At the BEEF-vdW level, AgCuHgSiSe$_{4}$ [I$\bar{4}$] shows a volume of 25.6 Å³/atom.
According to r2SCAN, ScGaO$_{3}$ [Pcca] has a volume of 11.6 Å³/atom.
At the PBEsol level, TiNb$_{2}$N$_{3}$ [P6$_{3}$/mmc] shows a volume of 10.1 Å³/atom.
At the vdW-DF2 level, LaY$_{3}$Sb$_{2}$Se$_{2}$ [Pm] shows a volume of 30.4 Å³/atom.
According to SCAN+rVV10, Ti$_{2}$AuAgAl$_{2}$ [P$\bar{6}$m2] has a volume of 15.9 Å³/atom.
According to r2SCAN-L, RuIrGe$_{2}$ [P4/mmm] has a volume of 14.4 Å³/atom.
According to r2SCAN, GaSiP [R3m] has a volume of 20.2 Å³/atom.
At the MS-B86bl level, CaMgScWO6 [Cm] shows a volume of 11.9 Å³/atom.
According to PBEsol, In$_{3}$Al$_{3}$NP$_{5}$ [P3m1] (uniaxially strained by +1.5% along [1$\bar{1}$00]) has a volume of 21.3 Å³/atom.
At the PET-OMAD-S (machine-learned potential) level, pyroxene-type BiGaO$_{3}$ (uniaxially strained by +1.2% along [001]) shows a volume of 13.9 Å³/atom.
At the PBEsol level, Cu$_{5}$Sn [R32] shows a volume of 13.0 Å³/atom.
At the HSE06 level, NaLuSe$_{2}$ [R$\bar{3}$m] shows a volume of 24.8 Å³/atom.
At the MACE-MPA-0 (machine-learned potential) level, TiIrCuGa [F$\bar{4}$3m] shows a volume of 14.3 Å³/atom.
According to TM, Au5InAl4 [P4/mmm] has a volume of 16.8 Å³/atom.
At the r2SCAN level, Rh2PtGa [P4/mmm] shows a volume of 14.2 Å³/atom.
According to BEEF-vdW, cubic antiperovskite Ca3GeO [Pm-3m] (-0.75% uniaxial strain along [001]) has a volume of 21.5 Å³/atom. As measured, unstrained Ca3GeO (Pm-3m) has a volume of 21.14 Å³/atom (diffraction).
According to r2SCAN, InGaPAs [P3m1] (-1.6% equibiaxial strain in (10$\bar{1}$0)) has a volume of 23.7 Å³/atom.
At the vdW-DF-C09 level, SrAg$_{2}$Se$_{2}$ [P$\bar{3}$m1] shows a volume of 24.1 Å³/atom.
According to rev-vdW-DF2, ScAgTe$_{2}$ [P$\bar{3}$m1] has a volume of 25.9 Å³/atom.
According to SOGGA, YInTe$_{2}$ [R$\bar{3}$m] has a volume of 31.3 Å³/atom.
According to LDA, BaHfBi$_{2}$ [R$\bar{3}$m] has a volume of 31.9 Å³/atom.
According to MACE-MPA-0 (machine-learned potential), Mn$_{2}$AlSi$_{2}$ [P$\bar{3}$m1] (remark: not the ground state) has a volume of 13.7 Å³/atom.
At the SevenNet-0 (machine-learned potential) level, L12 NiPt3 [Pm-3m] shows a volume of 14.6 Å³/atom.
At the GFN1-xTB (tight binding) level, SnSi4C5 [I-4m2] shows a volume of 11.7 Å³/atom.